{"formula": "AgNbO3", "sg": "Pm-3m", "xc": "r²SCAN", "volume [Å³ per atom]": 12.4, "lab value": "AgNbO3 (Pbcm): volume = 12.15 Å³/atom (292 K, diffraction)"}
{"formula": "Ga2LaMn", "sg": "No. 123", "xc": "PBEsol", "volume [Å³ per atom]": 18.8}
{"formula": "Bi2Ge3Te6", "sg": "No. 160", "case": "ε_biax = -0.5% in the (0001) plane", "xc": "LDA", "volume [Å³ per atom]": 29.0, "lab value": "unstrained Bi2Ge3Te6 (R3m): volume = 28.37 Å³/atom (diffraction)"}
{"formula": "Ge3Si", "sg": "P3m1", "case": "-1.5% biaxial strain in the (0001) plane", "xc": "r²SCAN", "volume [Å³ per atom]": 21.4}
{"formula": "BiGe2LiO6", "sg": "No. 123", "xc": "PBE", "volume [Å³ per atom]": 10.9}
{"formula": "ordered Sn0.625Ge0.375", "sg": "No. 215", "case": "ε_biax = +1.2% in the (001) plane", "xc": "GFN1-xTB (tight binding)", "volume [Å³ per atom]": 29.8}
{"formula": "AlBiFe2O6", "sg": "No. 146", "xc": "MACE-MPA-0 (machine-learned potential)", "volume [Å³ per atom]": 11.5}
{"formula": "ordered Si0.5Sn0.5", "sg": "No. 44", "xc": "PET-MAD-S 1.6 (machine-learned potential)", "volume [Å³ per atom]": 27.1}
{"formula": "O3Sn2Zn", "sg": "No. 129", "case": "at 1 gigapascals", "xc": "PBE+D3(BJ)", "volume [Å³ per atom]": 16.7}
{"formula": "Ta4OsFe2Ir", "sg": "R-3m", "case": "-3.6% uniaxial strain along [0001]", "xc": "PET-OMat-S (machine-learned potential)", "volume [Å³ per atom]": 15.4}
{"formula": "TaWMo2Se8", "sg": "P3m1", "xc": "GFN1-xTB (tight binding)", "volume [Å³ per atom]": 19.3}
{"formula": "AgAu6In2Pd", "sg": "No. 156", "case": "at 4 gigapascals", "xc": "SevenNet-l3i5 (machine-learned potential)", "volume [Å³ per atom]": 20.0}
{"formula": "PbSi14Sn", "sg": "No. 111", "xc": "GFN1-xTB (tight binding)", "volume [Å³ per atom]": 23.5}
{"formula": "Co7Mn", "sg": "No. 35", "xc": "PBE", "volume [Å³ per atom]": 11.1}
{"formula": "cadmoselite (cadmium(II) selenide)", "case": "uniaxial [0001] strain of +1%", "xc": "PET-OMat-S+D3(BJ) (machine-learned potential)", "volume [Å³ per atom]": 28.8, "lab value": "unstrained CdSe (P63mc): volume = 28.05 Å³/atom (diffraction)"}
{"formula": "titanium(IV) carbide", "sg": "No. 160", "xc": "PET-OMat-S (machine-learned potential)", "volume [Å³ per atom]": 13.6, "lab value": "TiC (Fm-3m): volume = 10.13 Å³/atom (diffraction)"}
{"formula": "GeSi3", "sg": "P-4m2", "xc": "LDA", "volume [Å³ per atom]": 20.1}
{"formula": "cubic K2SiF6", "sg": "Fm-3m", "xc": "PBE", "volume [Å³ per atom]": 15.8, "lab value": "volume = 14.47 Å³/atom (diffraction)"}
{"formula": "cubic SrF2", "sg": "Fm-3m", "case": "-2% biaxial strain in the (110) plane", "xc": "PBEsol", "volume [Å³ per atom]": 15.6, "lab value": "unstrained SrF2 (Fm-3m): volume = 16.26 Å³/atom (diffraction)"}
{"formula": "FeGe2Pt", "sg": "No. 4", "xc": "PBE", "volume [Å³ per atom]": 15.0}
{"formula": "BiInNi2", "sg": "No. 99", "case": "at 12 gigapascals", "xc": "PBEsol", "volume [Å³ per atom]": 15.8}
{"formula": "δ′-Ti2N", "sg": "I41/amd", "case": "+0.75% biaxial strain in the (001) plane", "xc": "PET-MAD-S 1.6 (machine-learned potential)", "volume [Å³ per atom]": 12.7, "lab value": "unstrained Ti2N (I41/amd): volume = 12.58 Å³/atom (diffraction)"}
{"formula": "ordered In0.5Ga0.5Se0.25Te0.75", "sg": "No. 25", "xc": "PBEsol", "volume [Å³ per atom]": 25.7}
{"formula": "ordered In0.5Ga0.5Sb0.25As0.75", "sg": "No. 160", "xc": "optB88-vdW", "volume [Å³ per atom]": 28.7}
{"formula": "MoNbS8W2", "sg": "No. 156", "xc": "GFN1-xTB (tight binding)", "volume [Å³ per atom]": 17.0}
{"formula": "Al4As6Ga3N", "sg": "No. 160", "xc": "GFN1-xTB (tight binding)", "volume [Å³ per atom]": 21.1}
{"formula": "delta-hafnium(III) nitride", "xc": "r²SCAN", "volume [Å³ per atom]": 11.5, "lab value": "volume = 11.53 Å³/atom (diffraction)"}
{"formula": "WC-type tantalum(IV) carbide", "xc": "PET-MAD-S 1.6 (machine-learned potential)", "volume [Å³ per atom]": 11.6, "lab value": "TaC (Fm-3m): volume = 11.04 Å³/atom (diffraction)"}
{"formula": "Ge4Si3C3", "sg": "R3m", "case": "at 3 GPa", "xc": "PBEsol", "volume [Å³ per atom]": 15.3}
{"formula": "ordered Ca0.5Ba0.5ZrO3", "sg": "No. 38", "xc": "LDA", "volume [Å³ per atom]": 13.8}
{"formula": "ordered Sn0.25Ge0.5Si0.25O2", "sg": "No. 12", "case": "ε_biax = +1% in the (001) plane", "xc": "r²SCAN", "volume [Å³ per atom]": 9.7}
{"formula": "O5SnW", "sg": "No. 6", "xc": "PET-OMat-S (machine-learned potential)", "volume [Å³ per atom]": 14.2}